A neutral Ba vacancy defect (v_Ba) in BaRhCu₂ (R3m) (cell size N_atoms = 32) was studied in SG4 (remark: doubtful: the average over energy may be far from the value at the Fermi level itself, and can even change the other way), where its density of states within about 0.4 eV of the Fermi level equals 0.572 states/eV per atom.
A Nb-on-Zr substitution (Nb_Zr) (13-fold site) in Zr₃AgZn₂ (P4/mmm) (1 out of 12) was studied in DFT-HSE06 (remark: doubtful: it relaxed to a cell whose proportions differ from the given one's by over 8%), where its density of states within about 0.4 eV of the Fermi level equals 0.588 states/eV per atom.
Within DFT-PBEsol, CrRuFeGe (R3m) is found to have a lattice constant a of 4.104 Å and a lattice constant c of 10.02 Å.
A neutral Ge-on-Al antisite defect (Ge_Al) in CaPt₂AlGe (P4/nmm) (30-atom supercell, referenced to the pure elements) was studied in r²SCAN+SOC (remark: doubtful: it includes the strain energy of another functional's geometry), where its formation energy equals 0.70 eV.
The (010) surface of InAlPAs (Pmm2) (10.2 Å film) was studied in DFT-r2SCAN, where its theoretical band gap equals 1.10 eV.
Within SevenNet-l3i5 (machine-learned potential), Hf₂PtGa₂ (C2/m) is found to have a shear modulus (Hill average) of 25.13 GPa, a Young's modulus (Hill average) of 70.66 GPa, a Poisson's ratio (Hill average) of 0.406, a longitudinal speed of sound in a polycrystal of 3.548 km/s, a transverse speed of sound in a polycrystal of 1.410 km/s and an elastic Debye temperature of 180.9 K.
LaAuIn (Pnma) was studied in PET-OMAD-S (machine-learned potential), where its volume equals 24.7 Å³ per atom. As measured, LaAuIn (P-62m) has a volume of 24.79 Å³/atom (diffraction).
Within DFT-PBEsol, the (100) surface of LaZrSi (P4/nmm) (10.6 Å film) is found to have a work function of 3.16 eV.